Q: What does GFN1-xTB (tight binding) give for Ge2SiC [P3m1] (at 0.5 GPa)?
A: The volume is 17.9 Å³ per atom.

Q: What does DFT-PBE give for Cd5HgTe6 [P3m1]?
A: The volume is 36.9 Å³ per atom.

Q: What does PET-OMat-S (machine-learned potential) give for hcp Ag [P63/mmc]?
A: The volume is 17.9 Å³ per atom.
Measurements on Ag (P63/mmc) find a volume of 17.81 Å³/atom (diffraction).

Task: estimate the PET-OMAD-S (machine-learned potential) result for NbW3O8 [Cmmm] (+1.5% [001] uniaxial strain) (remark: doubtful: the cells may differ in a second way, such as a distortion that only some of them made, so their differences needn't come from the stated change).
Answer: volume 11.3 Å³ per atom

Q: What does PET-OMAD-S+D3(BJ) (machine-learned potential) give for CaSn2ZnO4 [I4mm] (ε_biax = -2% in the (001) plane)?
A: The volume is 16.4 Å³ per atom.

Q: What does DFT-PBEsol give for spinel MgTi2O4 (remark: doubtful)?
A: The volume is 10.7 Å³ per atom.

Task: estimate the MACE-MPA-0 (machine-learned potential) result for GaBSb2 [R3m] (under 3 GPa).
Answer: volume 22.6 Å³ per atom

Task: estimate the DFT-PBE result for ScTl3C3 [P63/mmc].
Answer: volume 17.6 Å³ per atom

Q: What does DFT-PBEsol give for Ca3HfCAs2 [P-6m2]?
A: The volume is 23.5 Å³ per atom.

Q: What does PET-OMat-S+D3(BJ) (machine-learned potential) give for rorisite (CaFCl) [P4/nmm] (under 2.5 GPa)?
A: The volume is 16.4 Å³ per atom.
In experiments on CaFCl (P4/nmm) at ambient pressure, the volume is 17.23 Å³/atom (diffraction).

Task: estimate the PET-OMAD-S (machine-learned potential) result for ZrW3Si4 [Pmm2] (remark: doubtful: it relaxed to a cell whose proportions differ from the given one's by over 8%).
Answer: volume 15.5 Å³ per atom

Q: What does vdW-DF-C09 give for WMoO6 [Amm2]?
A: The volume is 14.0 Å³ per atom.

Q: What does DFT-PBEsol give for B2NP [R3m] (-0.8% biaxial strain in the (0001) plane)?
A: The volume is 8.6 Å³ per atom.

Q: What does DFT-r2SCAN give for CoNi4Si10 [I4/m] (under 5 GPa)?
A: The volume is 12.4 Å³ per atom.

Task: estimate the DFT-PBEsol result for GaInNSb [P4/mmm].
Answer: volume 18.2 Å³ per atom

Q: What does PBE+D3(BJ) give for MoVS4 [P-3m1]?
A: The volume is 16.9 Å³ per atom.